Simulation summary

Mg2Zr2N (P-3m1) by vdW-DF-cx -> volume per atom 18.8 Å3/atom
Ni3ZnAl6 (P-3m1) by GGA-PBEsol -> volume per atom 14.0 Å3/atom
orthorhombic B8C4Mo5Sc2Ti2V3 (Amm2) by GGA-PBEsol -> volume per atom 10.2 Å3/atom
hexagonal NTa3 (P6322) by r²SCAN -> volume per atom 14.7 Å3/atom
ScZr6N8 (Fm-3m) by r²SCAN -> volume per atom 12.5 Å3/atom
rhombohedral Mo3N2 (R-3m) by rev-vdW-DF2 -> volume per atom 11.2 Å3/atom
hexagonal C3Nb7 (P63) by r²SCAN -> volume per atom 14.7 Å3/atom
Al26Ti6O43 (R-3) by r²SCAN -> volume per atom 8.9 Å3/atom
BiFeO3 (P4mm) by r²SCAN+U -> volume per atom 13.3 Å3/atom; vs experimental value: BiFeO3 (R3c): volume = 12.46 Å³/atom (298 K, diffraction)
D023 hafnium trialuminide by r²SCAN -> volume per atom 16.9 Å3/atom
monoclinic Ge2O7Si2 (C2/c) by r²SCAN -> volume per atom 15.4 Å3/atom
cubic AlGa7Sb8 (F-43m) by r²SCAN+rVV10 -> volume per atom 28.5 Å3/atom